{"formula": "BaHgTe2", "sg": "R-3m", "xc": "r2SCAN+rVV10", "heat of formation [eV atom⁻¹]": -0.95}
{"formula": "TiPb2SiO6", "sg": "Pmn2_1, No. 31", "xc": "hybrid DFT (HSE06)", "calculated Eg [eV]": 4.48}
{"formula": "Cd13Sb10", "sg": "P-1, No. 2", "case": "gap: HSE06, wavelength: 589, thickness: 500", "xc": "r2SCAN+rVV10 with independent particles and HSE06's gap", "variation of the optical absorption onset with polarisation [eV]": 0.23, "abs. coeff. (589 nm) [per μm]": 59.94, "theoretical maximum solar cell efficiency for a film 500 nm thick [%]": 14.5, "high-frequency dielectric constant ε∞ in the independent-particle approximation": 22.33}
{"formula": "Ga3AuEu", "sg": "I4mm, No. 107", "xc": "DFT (r2SCAN)", "maximum atomic magnetic moment μ_max [Bohr magnetons]": 6.81, "volume magnetization μ0M [T]": 0.00, "spin polarization ratio at the Fermi energy (absolute value) [%]": 0.0, "energy of the lowest non-ferromagnetic order relative to the ferromagnetic state [meV per magnetic atom]": -13}
{"formula": "thallium molybdate", "sg": "C2, No. 5", "measured": "Tl2MoO4 (P-3m1): volume = 19.68 Å³/atom (350 K, diffraction)", "xc": "DFT (r2SCAN)", "average volume per atom [Å3/atom]": 19.5}
{"formula": "CdAgRbSe2", "sg": "I-4m2, No. 119", "xc": "r2SCAN+rVV10", "average volume per atom [Å3/atom]": 26.8}
{"formula": "Ga9La4Ge", "sg": "Amm2, No. 38", "xc": "DFT (r2SCAN)", "heat of formation [eV atom⁻¹]": -0.76}
{"formula": "InY2", "sg": "P6_3/mmc, No. 194", "measured": "volume = 28.26 Å³/atom (diffraction)", "xc": "DFT (r2SCAN)", "average volume per atom [Å3/atom]": 28.4}
{"formula": "Fe8Ge3O16", "sg": "Cm, No. 8", "xc": "r2SCAN+U", "magnetic moment [Bohr magnetons per atom]": 0.30}
{"formula": "Sc4I3Cl3", "sg": "Cm", "xc": "r2SCAN+rVV10", "calculated Eg [eV]": 0.46}
{"formula": "Cd5Mg3", "sg": "I4/mmm, No. 139", "xc": "DFT (r2SCAN)", "magnetic moment [Bohr magnetons per atom]": 0.00}
{"formula": "Hf3As", "sg": "C2/c, No. 15", "xc": "DFT (r2SCAN)", "G [GPa]": 75, "Young's modulus of elasticity [GPa]": 191}
{"formula": "FeNbP", "sg": "Pnma, No. 62", "xc": "DFT (PBE)", "crystal density [g/cm^3]": 7.78, "decomposition energy ΔEd (compound minus competing phases) [meV atom⁻¹]": -129, "cohesive energy of the solid [eV atom⁻¹]": 6.04, "total DOS at the Fermi energy [per eV per atom]": 0.29}
{"formula": "Ca3MgSi2O8", "sg": "P21/c", "xc": "DFT (r2SCAN)", "electronic contribution to the dielectric constant": 3.04, "min. optical phonon freq. (Γ point) [1/cm]": 42, "ω_max(Γ) with LO–TO splitting [1/cm]": 1076}
{"formula": "MnCaNa3O5", "sg": "P1, No. 1", "xc": "DFT (r2SCAN)", "crystal density [g/cm^3]": 3.36, "cohesive energy of the solid [eV atom⁻¹]": 4.29}
{"formula": "HfRhSn", "sg": "P-62c", "xc": "DFT (PBE)", "magnetic moment [Bohr magnetons per atom]": 0.00}
{"formula": "AuRbI2", "sg": "C2/m, No. 12", "xc": "r2SCAN+rVV10", "crystal density [g/cm^3]": 5.64, "cohesive energy of the solid [eV atom⁻¹]": 2.70}
{"formula": "Cr4Na3O12", "sg": "R3, No. 146", "xc": "DFT (r2SCAN)", "calculated Eg [eV]": 1.55}
{"formula": "VNa3O2F4", "sg": "Pc, No. 7", "xc": "DFT (r2SCAN)", "heat of formation [eV atom⁻¹]": -2.87}
{"formula": "NiNa2F5", "sg": "Immm, No. 71", "xc": "r2SCAN+U", "average volume per atom [Å3/atom]": 12.5}
{"formula": "AlPtTm", "sg": "Pnma, No. 62", "xc": "DFT (PBE)", "crystal density [g/cm^3]": 11.22, "decomposition energy ΔEd (compound minus competing phases) [meV atom⁻¹]": -75, "total DOS at the Fermi energy [per eV per atom]": 0.44}
{"formula": "PaFeO4", "sg": "I4_1md, No. 109", "xc": "r2SCAN+U", "crystal density [g/cm^3]": 7.43}
{"formula": "IrCsO4", "sg": "Pbcm, No. 57", "xc": "DFT (r2SCAN)", "heat of formation [eV atom⁻¹]": -0.88}
{"formula": "LiZrFe4Co6", "sg": "P4/mmm", "xc": "DFT (PBE)", "heat of formation [eV atom⁻¹]": -0.05}
{"formula": "SeOBrCl3", "sg": "P1, No. 1", "xc": "optB86b-vdW", "average volume per atom [Å3/atom]": 26.6}
{"formula": "copper thiochromite", "sg": "Cmmm, No. 65", "measured": "CuCr2S4 (Fd-3m): volume = 16.86 Å³/atom (diffraction)", "xc": "DFT (PBE)", "average volume per atom [Å3/atom]": 16.6}
{"formula": "NiCdF5", "sg": "C2/c, No. 15", "xc": "r2SCAN+U", "average volume per atom [Å3/atom]": 12.8}
{"formula": "Cs2MnBr4F2", "sg": "C2/m", "xc": "r2SCAN+U", "heat of formation [eV atom⁻¹]": -1.85}
{"formula": "3R-Ga2Fe2S5", "xc": "r2SCAN+rVV10", "magnetic moment [Bohr magnetons per atom]": 0.00}
{"formula": "SnAuLu", "sg": "F-43m, No. 216", "xc": "DFT (PBE)", "heat of formation [eV atom⁻¹]": -0.79}
{"formula": "half-Heusler PdLuSb", "xc": "hybrid DFT (HSE06)", "calculated Eg [eV]": 0.38}
{"formula": "germanium arsenide", "sg": "P3m1, No. 156", "xc": "r2SCAN+D4", "magnetic moment [Bohr magnetons per atom]": 0.00}